At the PET-OMAD-S+D3(BJ) (machine-learned potential) level, HgGaAlSe4 (I-4) shows a volume of 24.1 Å³/atom.

According to PET-OMat-S+D3(BJ) (machine-learned potential), HgS (R3m) has a volume of 26.0 Å³/atom. Experiment gives HgS (F-43m) a volume of 25.05 Å³/atom (diffraction).

According to HSE06 hybrid DFT, ordered Ba5In0.5Ga0.5 (I4/mmm) has a volume of 57.1 Å³/atom.

According to PET-OMAD-S (machine-learned potential), TiRh2 (Cmmm) (+0.5% biaxial strain in the (001) plane) has a volume of 14.0 Å³/atom.

At the MACE-MPA-0 (machine-learned potential) level, MnCoPtAl (F-43m) shows a volume of 13.4 Å³/atom.

According to Tersoff (force field), ordered Si0.5Ge0.5 (P3m1) (+4.5% biaxial strain in the (0001) plane) has a volume of 22.8 Å³/atom.

At the PET-OMAD-S (machine-learned potential) level, HfTaNi4Si4 (Cmmm) (at 15 GPa) shows a volume of 12.0 Å³/atom.

According to r2SCAN meta-GGA, NaZrAsO5 (C2/c) has a volume of 13.6 Å³/atom.

According to HSE06 hybrid DFT, InBiTa2O8 (P-1) (+0.8% biaxial strain in the (001) plane) has a volume of 12.9 Å³/atom.

At the r2SCAN meta-GGA level, Cd3Zn4Se7 (R3m) shows a volume of 25.3 Å³/atom.

At the GGA-PBEsol level, ordered AlP0.4As0.4Sb0.2 (R3m) shows a volume of 23.0 Å³/atom.

According to GGA-PBEsol, Ni2AuCu (P4/mmm) has a volume of 12.3 Å³/atom.

At the DFT-LDA level, Ca6S5Se (C2/m) (-2% uniaxial strain along [100]) shows a volume of 22.1 Å³/atom.

At the GGA-PBEsol level, Mg3Pt2Au (P4/mmm) (-0.75% biaxial strain in the (110) plane) shows a volume of 15.8 Å³/atom.

According to rVV10, ZrHf2S2Se4 (C2) has a volume of 25.0 Å³/atom.

At the r2SCAN meta-GGA level, BaCdOTe (P63mc) shows a volume of 28.5 Å³/atom.

According to vdW-DF3-opt2, ordered PtSi1.5Ge0.5 (Pm) has a volume of 16.5 Å³/atom.

According to PET-OMat-S (machine-learned potential), LaNiO4 (P-1) (+1% uniaxial strain along [001]) has a volume of 13.2 Å³/atom.

According to MACE-MPA-0 (machine-learned potential), Cd6HgSe3Te4 (R3m) has a volume of 34.0 Å³/atom.

According to SevenNet-0 (machine-learned potential), ordered In0.75Ga0.25P0.75As0.25 (R3m) has a volume of 25.8 Å³/atom.

At the GGA-PBEsol level, zinc aluminum selenide (ZnAl2Se4) (P-42m) (-0.75% uniaxial strain along [110]) shows a volume of 23.3 Å³/atom. In the lab, unstrained ZnAl2Se4 (I-4) shows a volume of 23.58 Å³/atom (diffraction).

At the r2SCAN meta-GGA level, Zn4Cd2Te5Se (Cm) shows a volume of 29.7 Å³/atom.

At the MACE-MPA-0 (machine-learned potential) level, FePdCu2 (P4mm) (+1% uniaxial strain along [100]) shows a volume of 13.0 Å³/atom.

At the DFT-LDA level, Sn2PbSi (R3m) shows a volume of 30.3 Å³/atom.